First-principles data

At the DFT-HSE06 level, LaTaN2O [Pmc21] shows a theoretical min. direct gap of 2.518 eV. Experimentally, LaTaN2O (alloy, Imma) has a band gap of 2.0 eV (optical measurement).
According to DFT-HSE06, LiInTe2 [P-3m1] (+1.5% uniaxial strain along [11-20]) has an atomic volume of 27.1 Å3/atom.